Al2Ga2SbAs3 (space group Pmm2) | DFT (LDA) (remark: without LO-TO splitting) | maximum zone-center phonon frequency (no LO-TO splitting) 377 cm-1
L12 VPd3 | DFT (r2SCAN) (remark: not the ground state; without LO-TO splitting) | maximum zone-center phonon frequency (no LO-TO splitting) 211 cm-1
H2GaBr5 (space group P1) | optB88-vdW (remark: without LO-TO splitting) | maximum zone-center phonon frequency (no LO-TO splitting) 2297 cm-1
Cu3NbS3Se (space group R3m) | PET-MAD-S 1.6 (machine-learned potential) (remark: without LO-TO splitting) | maximum zone-center phonon frequency (no LO-TO splitting) 424 cm-1
ordered In0.8Ga0.2As0.2Sb0.8 (space group Imm2) | PET-OMat-S (machine-learned potential) (remark: without LO-TO splitting) | maximum zone-center phonon frequency (no LO-TO splitting) 196 cm-1
rock-salt InP (space group Fm-3m), +1% biaxial strain in the (110) plane, other dimensions held | DFT-PBEsol (remark: without LO-TO splitting) | maximum zone-center phonon frequency (no LO-TO splitting) 167 cm-1; vs lab value: unstrained InP (zinc blende (B3), F-43m): highest zone-centre phonon 306.9 cm⁻¹ (confocal micro-Raman)
TiAl2 (space group P6222), constrained to the TiSi2 lattice | HISS (remark: without LO-TO splitting) | maximum zone-center phonon frequency (no LO-TO splitting) 473 cm-1
Ba2TiSnSe6 (space group Fm-3m) | DFT (r2SCAN) (remark: without LO-TO splitting) | maximum zone-center phonon frequency (no LO-TO splitting) 232 cm-1
Zn3MoN4 (space group I-42m) | DFT (LDA) (remark: without LO-TO splitting) | maximum zone-center phonon frequency (no LO-TO splitting) 860 cm-1
Ru5Al2 (space group R-3m), constrained to the Fe5Al2 lattice | DFT-PBEsol (remark: without LO-TO splitting) | maximum zone-center phonon frequency (no LO-TO splitting) 438 cm-1
AgGaS2 (AGS) (space group P3m1) | DFT-PBEsol (remark: without LO-TO splitting) | maximum zone-center phonon frequency (no LO-TO splitting) 367 cm-1; vs lab value: AgGaS2 (I-42d): highest zone-centre phonon 368 cm⁻¹ (a transverse E mode)
Pd3In2 (space group I4/mmm), on the lattice of Pd3Al2 | DFT-PBEsol (remark: without LO-TO splitting) | maximum zone-center phonon frequency (no LO-TO splitting) 242 cm-1
Mg4ScAg (space group P4/mmm) | DFT (r2SCAN) (remark: without LO-TO splitting) | maximum zone-center phonon frequency (no LO-TO splitting) 254 cm-1
NaCl-type indium monotelluride, (111)-plane biaxial strain: +2.4% | hybrid DFT (HSE06) (remark: doubtful: the k-mesh, or the interpolation on it, may be too coarse; without LO-TO splitting) | maximum zone-center phonon frequency (no LO-TO splitting) 80 cm-1
BaSrZnAs2 (space group Cmc21) | hybrid DFT (HSE06) (remark: without LO-TO splitting) | maximum zone-center phonon frequency (no LO-TO splitting) 188 cm-1
scheelite-type LuVO4 (space group I41/a), -2.4% biaxial strain in the (110) plane | DFT-PBEsol (remark: without LO-TO splitting) | maximum zone-center phonon frequency (no LO-TO splitting) 852 cm-1; vs lab value: unstrained LuVO4 (I41/a): highest zone-centre phonon 830 cm⁻¹ (Raman)